Computed values

crystal; space group; method; remark; top optical phonon [cm-1]; measured
WO3 (tungstia); P4/nmm; SevenNet-0 (machine-learned potential); without LO-TO splitting; 955; -
hexagonal-diamond Ge; P63/mmc; PET-MAD-S 1.6 (machine-learned potential); without LO-TO splitting; 291; highest zone-centre phonon = 299 cm⁻¹ (4-layer polytype, powder, Raman)